Calculated properties

Crystal; Space group; System; Theory; Remark; Ionization energy [eV]; measured
orthorhombic HILi2O (001); #62; 9.7-Å-thick slab; PBE+D4; -; 5.76; -
karrooite (magnesium dititanate); #63; (001) slab, 5.0-Å-thick slab; r2SCAN meta-GGA; -; 6.23; -
monoclinic CdHg2S4Zn (010); #8; 8.2-Å-thick slab; GGA-PBE; -; 5.84; -
Bi2Sb2Se5Te; -; atomically thin sheet; GGA-PBE; -; 5.64; -
WSTe; R3m; sheet, 2 layers; HSE06 hybrid DFT; doubtful; 3.46; -
zincblende aluminum arsenide (110); -; 4.1-Å-thick slab; GGA-PBE; -; 5.63; AlAs (F-43m): ionisation energy 6 eV
SnGe2Se2Te; P3m1; (11-20) surface, 6.2 Å film; GGA-PBE; -; 4.86; -
monoclinic S3SeW2; #8; atomically thin sheet, 2-layer; DFT-LDA; doubtful; 5.09; -
hexagonal boron nitride; #187; atomically thin sheet, 5-layer; r2SCAN meta-GGA; -; 6.00; -
monoclinic Ge2PdRu (100); #4; 9.8-Å-thick slab; GGA-PBE; -; 4.42; -
tetragonal hafnium oxide (100); #137; 5.3-Å-thick slab; PBE0@PBE; -; 6.13; -
wurtzite aluminum nitride (10-10); #186; 10.8-Å-thick slab; HSE06+D3(BJ)-ATM; -; 6.36; AlN (P63mc): ionisation energy 9.5 eV (air-exposed epitaxial film, unchanged after sputter and anneal, synchrotron ARUPS)
trigonal C2K2Pt (11-20); #164; 12.7-Å-thick slab; r2SCAN meta-GGA; -; 2.45; -
HgSbS3; P-1; sheet, 2 layers; PBE+D3(BJ); -; 6.13; -
α-SnSe; Pnma; sheet, 4 layers; optB88-vdW; -; 4.61; SnSe (orthorhombic (GeS-type, Pnma)): ionisation energy 4.92 eV ((100) face, XPS secondary cut-off)
monoclinic GeN2OSi (100); #4; 19.2-Å-thick slab; PBE+D3(BJ); -; 6.80; -